First-principles data

CdZn3O4 in R3m / DFT (PBEsol) (remark: doubtful: the gap is so narrow that the bands may be crossed or inverted) / calculated E_gap 0.1 eV [experimental value: CdZn3O4 (alloy, P63mc): band gap 2.46 eV (film, near-band-edge luminescence)]
Al2TeSe in P3m1 / MACE-MPA-0+D3(BJ) (machine-learned potential) / stiffness matrix element C44 10.73 GPa / Poisson's ratio (Voigt–Reuss–Hill average) 0.258
LiBr in P63/mmc / r2SCAN meta-GGA / formation energy per atom -1.8 eV atom⁻¹ [experimental value: LiBr (NaCl type, Fm-3m): formation enthalpy -83.9 kcal/mol (298 K)]
L12 Ni3Si, (111) in-plane biaxial strain of +2.4% / DFT (PBEsol) / volume 11 Å^3/atom
Pt5NiGe3Si in Amm2 / r2SCAN meta-GGA (remark: doubtful: it includes the strain energy of another functional's geometry) / formation energy per atom -0.5 eV atom⁻¹
Mg2GeO4 in P-3m1, +1.6% strain along the [11-20] axis, no transverse cell relaxation / r2SCAN+D3(BJ) / hole effective mass (harmonic mean over directions) 6.422 mₑ
MgCdSSe in R3m, uniaxial strain ∥ [11-20]: +1.5% / DFT (PBEsol) / hole effective mass (harmonic mean over directions) 0.389 mₑ / strain energy 0.754 meV/atom / axial stress under uniaxial loading (tensile positive) 0.680 GPa
TaVSe5 in I4mm, at 6 gigapascals / DFT (PBE) / volumetric mass density 5.899 g/cm^3 / mean NN distance 2.325 Å / minimum distance from Se to its nearest neighbors 2.205 Å / longest Se bond length in the first coordination shell 2.491 Å / volume change -33.43 %
SrAl2Se4 in Cccm / vdW-DF-cx / volume 27 Å^3/atom
Sb2Ge3O9, sheet, +1.5% uniaxial strain in its plane, at right angles to a shortest lattice vector, other dimensions held / DFT-LDA / ionization potential (IP) 6.6 eV
Pd2Si in P-62m, -2.4% uniaxial strain along [1-100] / r2SCAN meta-GGA / average DOS within approximately ±0.2 eV of the Fermi level 0.207 states/eV per atom / strain energy 2.400 meV/atom / axial stress under uniaxial loading (tensile positive) -2.339 GPa
GaTaSe4 in P2/m, +3% strain along the [001] axis, no transverse cell relaxation / PBE+D3(BJ) / average DOS within approximately ±0.2 eV of the Fermi level 0.303 states/eV per atom / strain energy 5.547 meV/atom / axial stress under uniaxial loading (tensile positive) 2.679 GPa
WNb3 in P4/mmm, -0.8% biaxial strain in the (100) plane / DFT (PBEsol) / average DOS within approximately ±0.2 eV of the Fermi level 1.070 states/eV per atom / strain energy 1.140 meV/atom / average in-plane normal stress (+ tensile, − compressive) -1.473 GPa
ScNb3 in P2/m, uniaxial strain ∥ [100]: -2% / PET-OMat-S (machine-learned potential) / volume 19 Å^3/atom
Sc2V2CoCu in P4/mmm / DFT (PBE) / average DOS within approximately ±0.2 eV of the Fermi level 0.749 states/eV per atom / spin polarisation near the Fermi level 5.25 % / maximum atom-resolved spin moment 0.747 μ_B
WMoS4 in Pm, (001) in-plane biaxial strain of -1% / GW (G0W0 from PBE) / calculated E_gap 1.3 eV [experimental value: unstrained WMoS4 (alloy, P63/mmc): band gap 1.4 eV (photoluminescence at ambient conditions)]